Simulation summary

formula; space group; case; functional; remark; result; experiment
TiIrZn2; F-43m; -; PBEsol+DMFT; -; "largest paramagnetic-state d-shell local moment at long times 0.203 Bohr magnetons; maximum short-time (τ = 0) d-shell moment 1.642 Bohr magnetons; m*/m_band 1.127"; -
RhTeBr; P3m1; sheet, 2 layers; HISS; doubtful; E_vac − E_CBM 3.9 eV; -
β-Ga2O3; C2/m; Zr substituting for Ga (4-fold site), 1 in 12; DFT (r2SCAN); -; "lattice parameter a 12.36 angstrom; lattice parameter b 3.092 angstrom; cell length c 5.924 angstrom; doped-site bond distance d_avg, averaged over the 4 nearest neighbours 1.968 angstrom; ΔV/V (per-atom volumes) 4.488 %"; -
Au5Ag6Ga; C2/m; -; DFT (r2SCAN); -; DOS within ~0.4 eV of E_F 0.278 states/eV per atom; -
trigonal Pb2Sn4S3Se3; P-3m1; (10-10) facet, film thickness 10.8 Å; HSE12; -; E_vac − E_CBM 4.1 eV; -
SrAl2H2; -; (11-20)-oriented film, approx. thickness 14 Å, Cl instead of the outermost H; hybrid DFT (HSE06); -; DOS within ~0.2 eV of E_F 0.158 states/eV per atom; -
monoclinic Hf3TiS3Se5; Pm; two-dimensional structure, 2-layer; r²SCAN+D3(BJ); -; "average nearest-neighbor distance ⟨d_NN⟩ 2.551 angstrom; vertical distance between the top and bottom atoms 9.373 angstrom; average layer-to-layer distance 6.085 angstrom"; -
Zr2SbP; P63/mmc; Sc substituting for Zr, 1 in 16; DFT-PBEsol; -; DOS within ~0.4 eV of E_F 0.377 states/eV per atom; -
trigonal Na2ThP2; P-3m1; arsenic incorporated on the phosphorus sublattice (AsP), 1 out of 18; DFT (r2SCAN); -; "calculated largest eigenvalue gap in the neighborhood of the Fermi level 1.711 eV; calculated gap between the highest occupied and lowest unoccupied levels 1.711 eV"; -
monoclinic V2Pd5; C2/c; (100) facet, film thickness 12.1 Å; DFT (r2SCAN); -; surface energy per unit area 1.8 J/m^2; -
orthorhombic CsAgSe4; P2_12_12_1; (001) facet, film thickness 13.9 Å; DFT (r2SCAN); -; ionisation energy 4.2 eV; -
Zr2O; -; (010)-oriented film, ≈8-Å-thick layer; hybrid DFT (HSE06); -; calculated band gap 0.0 eV; -
rhombohedral ZrTaC2; R-3m; neutral boron at an interstitial site (B_i), simulation box of 32 atoms; OFR2; -; DOS within ~0.4 eV of E_F 0.278 states/eV per atom; -
triclinic BiTeSe4; P-1; two-dimensional structure, 1-layer; HSE06+D3(BJ); -; work function φ 6.1 eV; -
TiRu; -; (110) film, about 9 Å thick, with Al for the outermost Ti; DFT (LDA); -; DOS within ~0.2 eV of E_F 0.615 states/eV per atom; -
tetragonal Ti2TaSb; P4_2/mmc; neutral titanium-on-antimony antisite (TiSb), 32-atom supercell, elemental reference states; DFT-PBEsol; -; formation enthalpy 1.0 eV; -
In2AlAsSb2; P3m1; neutral Al-on-Sb antisite (site 2 of 4), 36-atom cell; SCAN+rVV10; -; calculated gap between the highest occupied and lowest unoccupied levels 0.000 eV; -
monoclinic Zr7TaC4N4; Pm; hafnium incorporated on the zirconium sublattice (HfZr) (site 5 of 7), 7.14% Hf-doped; DFT (r2SCAN); -; DOS within ~0.4 eV of E_F 0.289 states/eV per atom; -
fcc Ir; -; -; hybrid DFT (HSE06); -; DOS within ~0.4 eV of E_F 0.658 states/eV per atom; -
tetragonal Ta2Ni3; P4/nmm; (100) facet, film thickness 4.7 Å; PET-OMat-S (machine-learned potential); -; surface energy per unit area 2.8 J/m^2; -
rhombohedral Ru2RhCoAl4; R3m; (11-20) facet, film thickness 8.3 Å; DFT (r2SCAN); -; DOS within ~0.2 eV of E_F 0.570 states/eV per atom; -
cubic AuInSn; F-43m; mercury incorporated on the indium sublattice (HgIn), 1 out of 8; SG4; doubtful: it includes the strain energy of another functional's geometry; substitution energy E_sub 0.2 eV; -
cuprite Cu2O; -; (311) facet, film thickness 5.1 Å; hybrid DFT (HSE06); -; calculated band gap 2.0 eV; bulk Cu2O (cuprite, Pn-3m): band gap 2.17 eV
monoclinic Cu2Al2S3Te; C2; phosphorus incorporated on the sulfur sublattice (PS) (site 1 of 2), 1 out of 12; r²SCAN+rVV10; -; "calculated largest eigenvalue gap in the neighborhood of the Fermi level 1.313 eV; calculated gap between the highest occupied and lowest unoccupied levels 0.000 eV"; -